We ran r2SCAN on NbAsS (space group Immm) and found that its calculated E$_g$ is 0.00 eV.
We ran HSE06 on AgCuGa$_2$Se$_4$ (space group I$\bar{4}$) and found that its heat of formation is -0.60 eV/atom.
When S$_3$O$_8$ (space group P1) is calculated with r²SCAN+rVV10, the heat of formation is -1.10 eV/atom.
When Ba$_2$Hg (space group I4/mmm) is calculated with r²SCAN+rVV10, the maximum plasma frequency over all directions is 3.78 eV and the plasma frequency spread Δω$_p$ (max − min) is 0.49 eV.
We ran LDA on AgIBr (space group Cm) and found that its density is 6.18 g/cm3 and its DOS at the Fermi level is 0.51 per eV per atom.
In experiments on Sc2Rh5GaB2 (P4/mbm), the volume is 13.06 Å³/atom (diffraction). When Sc$_2$Rh$_5$GaB$_2$ (space group P4/mbm) is calculated with PBEsol, at 300 K with vibrations, the PBEsol volume at 300 K including vibrational effects is 13.03 Å³/atom.
We ran HSE06 on Sc$_3$AlB (space group Pm$\bar{3}$m) and found that its calculated E$_g$ is 0.00 eV.
In experiments on CsAs (P-62m), the volume is 37.44 Å³/atom (diffraction). We ran r2SCAN on CsAs (space group P6$_3$/mmc) and found that its average volume per atom is 46.5 Å³/atom.
Measurements on ZrO2 (P21/c) find a volume of 11.72 Å³/atom (diffraction). We ran r²SCAN+rVV10 on anatase-type zirconia and found that its average volume per atom is 14.3 Å³/atom.
When KC$_2$O$_3$F$_3$ (space group P1) is calculated with HSE06, the calculated E$_g$^dir is 7.56 eV.
When LuAc$_2$AlO$_6$ (space group Fm$\bar{3}$m) is calculated with HSE06, the calculated E$_g$ is 4.94 eV.
When K2MgSnSe4 (space group I-42m) is calculated with r²SCAN+rVV10, the heat of formation is -1.18 eV/atom.
When MgPd$_2$Ag (space group P4/mmm) is calculated with r²SCAN, harmonic, the lowest zone-center optical phonon frequency from r2SCAN (imaginary modes shown as negative) is 116 cm^-1, the highest zone-centre mode frequency from r²SCAN, neglecting LO–TO splitting is 275 cm^-1, the lowest phonon frequency at cell-doubling wave vectors from r2SCAN (negative values denote imaginary modes) is 16 cm^-1, the largest imaginary phonon frequency (r2SCAN, given as negative, 0 if none) is 0 cm^-1, the r²SCAN maximum phonon frequency ω$_{max}$ is 321 cm^-1 and the mean vibrational frequency from the r²SCAN functional is 153 cm^-1.
When Sr6Hg4Si (space group P4/mmm) is calculated with r2SCAN, the heat of formation is -0.51 eV/atom.
When Pt$_2$Al$_3$ (space group P$\bar{3}$m1) is calculated with r2SCAN, the magnetization M is 0.00 Bohr magnetons per atom.
In experiments on NaOH (Cmcm), the density is 2.03 g/cm³ and the cohesive energy is 999.75 kJ/mol (enthalpy of atomisation at 298 K). When NaOH (space group P21/c) is calculated with r²SCAN+rVV10, the density is 2.29 g/cm3, the energy relative to competing phases is -140 meV atom⁻¹ and the E$_{coh}$ per atom is 3.58 eV/atom.
We ran PBEsol on zirconyl sulfate (space group I$\bar{4}$m2) and found that its magnetization M is 0.00 Bohr magnetons per atom.
We ran r²SCAN+rVV10 on Hg$_4$TaCl$_6$ (space group P$\bar{3}$1m) and found that its transparency bandwidth above the lowest plasmon energy is 0.00 eV, its spectral width of the hyperbolic region is 1.99 eV, its C*$_{ab}$ is 39, its L* is 71, its a* is 6 and its b* color value (+ yellow, − blue) is 39.
When Cs3Rb2ThP3 (space group C2/m) (temperature: 300) is calculated with Boltzmann equation in r²SCAN+rVV10, the average κ$_L$ at 300 K (BTE, r2SCAN) is 0.32 W/mK.
We ran r²SCAN+D4 on LiAl(CN$_2$)$_2$ (space group Pnnm) and found that its density is 2.44 g/cm3 and its energy relative to competing phases is 15 meV atom⁻¹.
As measured, NaTaO3 (orthorhombic perovskite, Pnma) has a formation enthalpy of -1378 kJ/mol (powder, 298 K, oxide melt solution calorimetry with thermochemical cycle). When tetragonal NaTaO3 (space group P4/mbm) is calculated with r2SCAN, the heat of formation is -2.89 eV/atom.
When RaPb$_2$F$_6$ (space group P$\bar{3}$m1) is calculated with HSE06, the calculated E$_g$^dir is 6.13 eV, the calculated band gap with SOC is 5.64 eV, the density is 7.34 g/cm3 and the energy relative to competing phases is 14 meV atom⁻¹.
When Ti$_2$GaC MAX phase is calculated with PBEsol, the magnetization M is 0.00 Bohr magnetons per atom.
We ran r²SCAN+rVV10 on PbAlI5 (space group P4/n) and found that its heat of formation is -0.71 eV/atom.
When Sr2PbO2(SO4) (space group Cmc21) is calculated with r2SCAN, the calculated E$_g$ is 3.47 eV.
When Tc$_3$B$_4$C (space group P6$_3$/mmc) is calculated with r2SCAN, the average volume per atom is 9.1 Å³/atom.
When Zr$_3$Te (space group I$\bar{4}$) is calculated with r²SCAN+rVV10, the maximum plasma frequency over all directions is 1.46 eV and the plasma frequency spread Δω$_p$ (max − min) is 0.21 eV.
When Li$_3$SbTe$_8$ (space group I4/mmm) is calculated with r²SCAN+rVV10, the magnetization M is 0.00 Bohr magnetons per atom.
We ran r²SCAN+rVV10 on NaBaCuO3 (space group P2/m) and found that its calculated Kane energy at the minimum direct band gap is 0.26 eV.
We ran r2SCAN on LuTiO$_3$Cl (space group C2/m) and found that its static ε$_r$ is 17.4.
We ran r²SCAN+rVV10 on Pt$_3$In$_5$Bi (space group P3m1) and found that its density is 11.31 g/cm3, its energy relative to competing phases is 23 meV atom⁻¹, its E$_{coh}$ per atom is 4.31 eV/atom and its DOS at the Fermi level is 0.35 per eV per atom.
We ran phonons alone in PBEsol, at 300 K on NaTi$_3$N$_4$ (space group R$\bar{3}$m) and found that its electron λ$_{mfp}$(300 K) is 1.1 nm.